We ran rVV10 on trigonal ordered MoS0.5Se1.5 (space group P3m1, no. 156) and found that its calculated largest gap near EF is 0.626 eV and its calculated HOMO-LUMO gap is 0.626 eV. We ran r2SCAN+D3(BJ) on a neutral sulfur vacancy (VS) (next to 1 Hf and 2 Ti) in monoclinic TiHf2S6 (space group C2/m, no. 12) (calculated in a cell of 27 atoms) and found that its calculated largest gap near EF is 0.971 eV and its calculated HOMO-LUMO gap is 0.000 eV. When a neutral tellurium vacancy (VTe) (site 4 of 7) in trigonal ScGeBi3Te7 (space group P3m1, no. 156) (calculated in a cell of 36 atoms) is calculated with DFT-LDA, the calculated largest gap near EF is 0.350 eV and the calculated HOMO-LUMO gap is 0.350 eV. When iron replacing copper (FeCu) in triclinic CuSe2O5 (space group P-1, no. 2) (1 out of 4) is calculated with rev-vdW-DF2 (remark: doubtful: the moment doesn't fit the electron count, so bands are partly filled on this k-mesh), the calculated largest gap near EF is 0.546 eV and the calculated HOMO-LUMO gap is 0.000 eV. When titanium replacing silicon (TiSi) (site 1 of 2) in tetragonal ZrHfSi2O8 (space group I-4m2, no. 119) (1 out of 6) is calculated with LAK, the calculated largest gap near EF is 4.885 eV and the calculated HOMO-LUMO gap is 4.885 eV. We ran GGA-PBE on chlorine replacing oxygen (ClO) (next to 5 Ca and 1 Cd) in orthorhombic CdCa3O4 (space group Cmmm, no. 65) (1 out of 16) and found that its calculated largest gap near EF is 2.274 eV and its calculated HOMO-LUMO gap is 0.000 eV. We ran PBE0 on tetragonal TiZrSr2O6 (space group I4/m, no. 87) and found that its calculated largest gap near EF is 4.960 eV and its calculated HOMO-LUMO gap is 4.960 eV. We ran GGA-PBE on a neutral Si vacancy (6-fold site) in GeSi2N4 (space group Imma) (28-atom cell) (remark: doubtful) and found that its calculated largest gap near EF is 1.104 eV. When AlBN2 (space group P3m1) is calculated with GGA-PBE, the calculated largest gap near EF is 4.209 eV and the calculated HOMO-LUMO gap is 4.209 eV. We ran HSE03 on a neutral Sn-on-Pb antisite in Pb2TiSnO6 (space group Amm2) (30-atom cell) and found that its calculated largest gap near EF is 2.493 eV and its calculated HOMO-LUMO gap is 2.493 eV. When rhombohedral GaInO3 (space group R32, no. 155) is calculated with GGA-PBEsol, the calculated largest gap near EF is 1.597 eV and the calculated HOMO-LUMO gap is 1.597 eV. As measured, GaInO3 (β-Ga2O3 type, C2/m) has a band gap of 3.3 eV (approximate). When a neutral cadmium vacancy (VCd) in alpha-CdP2 (calculated in a cell of 24 atoms) is calculated with r²SCAN, the calculated largest gap near EF is 1.466 eV and the calculated HOMO-LUMO gap is 0.000 eV. Measurements on undoped CdP2 (P43212) find a band gap of 2.02 eV (single crystal, 293 K). When Te substituting for Bi in Ca4Bi2O (space group I4/mmm) (25% Te) is calculated with GGA-PBEsol, the calculated largest gap near EF is 0.932 eV and the calculated HOMO-LUMO gap is 0.000 eV. We ran HSE06@PBE on neutral antisite aluminum on the boron sublattice (AlB) (4-fold site) in tetragonal InB5Al2N8 (space group I-4m2, no. 119) (calculated in a cell of 32 atoms) and found that its calculated largest gap near EF is 4.497 eV and its calculated HOMO-LUMO gap is 4.497 eV. When lanthanum replacing strontium (LaSr) in tetragonal ZnSrNF (space group P4/nmm, no. 129) (La doping level: 25%) is calculated with TPSS, the calculated largest gap near EF is 1.366 eV and the calculated HOMO-LUMO gap is 0.000 eV. When wurtzite GaN (space group P63mc) is calculated with GGA-PBEsol, the calculated largest gap near EF is 1.677 eV and the calculated HOMO-LUMO gap is 1.677 eV. In experiments on it, the band gap is 3.5 eV (wurtzite).